Compound & Space group & Case & experiment & Method & Remark & Result \\
\hline
CsRbZnTe & F$\bar{4}$3m, No. 216 & - & - & GGA-PBEsol & - & bulk modulus 14 GPa \\
NiAs-type SnCu & - & - & - & GGA-PBEsol & without LO-TO splitting & maximum zone-center phonon frequency (no LO-TO splitting) 236 1/cm \\
Cr3Si-type Ti$_3$Hg & - & - & volume 17.44 Å³/atom (diffraction) & rMS-RPBEl & - & volume per atom 17 Å3/atom \\
Ga2AlBP4 & P3m1 & +3% biaxial strain in the (10-10) plane, other dimensions held & - & HSE06 & without LO-TO splitting & maximum zone-center phonon frequency (no LO-TO splitting) 670 1/cm \\
Al$_6$As$_5$Sb & P$\bar{4}$m2, No. 115 & - & - & GGA-PBEsol & - & Hill shear modulus 37.05 GPa; polycrystalline Young's modulus (Hill) 94.19 GPa; C$_{11}$ 125.9 GPa; C$_{12}$ 28.73 GPa; C$_{13}$ 51.81 GPa \\
ZrNbMoN$_3$ & P6$_3$22, No. 182 & - & - & MACE-MPA-0 (machine-learned potential) & - & C$_{44}$ 113.8 GPa; Poisson's ratio from the Hill-averaged bulk and shear moduli 0.341; polycrystalline P-wave velocity 7.769 km/s; speed of sound (shear waves, polycrystal) 3.814 km/s; Debye temperature from elastic constants 570.3 K \\
Ge$_2$BiSbS$_5$ & Cm, No. 8 & fixed Ge$_2$BiSbSe$_5$ cell & - & HSE06 & - & computed lowest direct bandgap 1.035 eV \\
Rh$_2$PdSi$_2$ & P4/mbm, No. 127 & - & - & r²SCAN & - & ab-plane electron-phonon resistivity at room temperature 22.56 μΩ cm; c-axis electron-phonon resistivity at room temperature 12.61 μΩ cm; electron-phonon interaction constant lambda 0.349; average distance an electron travels between collisions at room temperature 8.319 nm \\
Zn$_3$Ag$_3$Al$_2$ & P$\bar{6}$2m, No. 189 & - & - & r²SCAN & - & heat of formation 0.1 eV per atom \\
NbSn$_2$PtSe$_8$ & P2/m, No. 10 & fixed NbSn$_2$PtS$_8$ cell & - & r2SCAN+D3(BJ) & - & lowest zone-center optical phonon frequency (negative if imaginary) -91.06 1/cm \\
PbRuTeO$_6$ & P312, No. 149 & (0001) biaxial strain, ε = -1% & - & GGA-PBEsol & - & net magnetization 0.2 μB/atom \\
GeSb$_4$Se$_7$ & P$\bar{3}$m1, No. 164 & +4.5% [1$\bar{1}$00]/[0001] shear strain & - & r2SCAN+rVV10 & - & elastic strain energy 4.231 meV atom⁻¹; τ$_{shear}$ 1.189 GPa \\